Calculated properties

With DFT (r2SCAN), we obtain for Ho(SeO3)Cl (Pnma) a volume of 18.3 Å³/atom. Experiment gives it a volume of 18.24 Å³/atom (293 K, diffraction).
With r2SCAN + spin-orbit coupling, we obtain for AgCu2PS4 (Pmn2_1) a thermoelectric power of the undoped crystal at 900 K of -236 uV/K.
With DFT (r2SCAN), we obtain for hexagonal Fe3Ge an averaged Fe self-IFC of 129 N/m and an averaged Ge self-IFC of 142 N/m.
With DFT (r2SCAN), we obtain for Na4TeO5 (P-1) a calculated E_g (direct) of 3.04 eV and a calculated band-gap energy (incl. SOC) of 2.90 eV.